Formula & Symmetry & Case & expt. & Method & Remark & Result \\
\hline
rhombohedral Mn$_{2}$Cr$_{3}$LiO$_{8}$ & R$\bar{3}$m, No. 166 & - & - & PBE+U & - & formation energy -2.18 eV atom⁻¹ \\
Bi2FeAlO6 & #146 & - & - & GGA-PBEsol & without LO-TO splitting & ω$_{max}$(Γ) 672 cm-1 \\
tetragonal Ni$_{6}$PtFe & P4/mmm, No. 123 & -3% biaxial strain parallel to (001) & - & PET-OMat-S (machine-learned potential) & - & V/N 11.2 Å3/atom \\
orthorhombic Ta$_{2}$LiO$_{5}$ & Pnma, No. 62 & - & - & GGA-PBEsol & - & V/N 12.5 Å3/atom \\
CsCl-type IrGa & Pm-3m & - & - & GGA-PBE & doubtful: differences from other cells or methods may come from unequal k-meshes, smearings or other settings & v$_{L}$ (polycrystal) 4.348 km s⁻¹; transverse wave speed c$_{T}$ in a polycrystalline solid 1.853 km s⁻¹; Debye temperature (elastic) 256.9 K \\
tetragonal TaAs & I4$_{1}$md, No. 109 & (001) biaxial strain, ε$_{∥}$ = -2.25%, ε$_{⊥}$ = 0 & - & SevenNet-0+D3(BJ) (machine-learned potential) & - & E$_{strained}$ − E$_{unstrained}$ 23.59 meV per atom; avg. in-plane stress (+ = tension) -10.52 GPa \\
TiWAg2S4 & P3m1 & at 1 GPa & - & GGA-PBE & - & density of electronic states g(E) within roughly 0.2 eV on either side of the Fermi level 0.395 states/eV per atom; spin polarization near the Fermi level 10.09 %; largest single-site spin moment (m$_{max}$) 0.252 μB \\
cubic perovskite SrCoO3 & Pm-3m & - & volume 11.23 Å³/atom (diffraction) & PET-OMat-S (machine-learned potential) & - & V/N 11.5 Å3/atom \\
Al2PAs & P3m1 & - & - & HSE06@PBE & - & computed energy gap 2.40 eV \\
monoclinic NbInBa$_{4}$O$_{8}$ & C2/m, No. 12 & +1% biaxial strain parallel to (100) & - & r²SCAN & doubtful & harmonic mean of the directional hole effective masses 1.795 mₑ \\
trigonal AlBN$_{2}$ & P$\bar{3}$m1, No. 164 & at 4.5 GPa & - & PBE+D3(BJ) & - & cell length a 2.852 Å; c-axis lattice parameter 12.35 Å; crystallographic density D$_{x}$ 2.511 g cm⁻³; avg. NN distance r$_{NN}$ 1.647 Å; min. Al–1NN distance 1.647 Å; longest Al bond length in the first coordination shell 1.647 Å \\
antiperovskite RhFe$_{3}$N & Pm$\bar{3}$m, No. 221 & +1% biaxial strain parallel to (001) & - & r²SCAN & - & density of electronic states g(E) within roughly 0.2 eV on either side of the Fermi level 0.658 states/eV per atom; spin polarization near the Fermi level -78.73 %; largest single-site spin moment (m$_{max}$) 2.948 μB \\
tetragonal RbCs$_{2}$I$_{3}$ & I4/mmm, No. 139 & - & - & GGA-PBE & - & incompressibility 8 GPa \\
wurtzite AlAs & P63mc & - & AlAs (F-43m): formation enthalpy -27.8 kcal/mol (298 K) & GGA-PBEsol & - & formation energy -0.43 eV atom⁻¹ \\
HfWS$_{4}$ & - & two-dimensional crystal & - & WC & - & density of electronic states g(E) within roughly 0.2 eV on either side of the Fermi level 0.511 states/eV per atom \\
Si3Sn & P-4m2 & - & - & r²SCAN & without LO-TO splitting & ω$_{max}$(Γ) 458 cm-1 \\